{"formula": "HfSSi", "sg": "P4/nmm, tetragonal", "xc": "AM05", "mean atomic volume [Å^3/atom]": 16, "expt.": "volume = 16.52 Å³/atom (diffraction)"}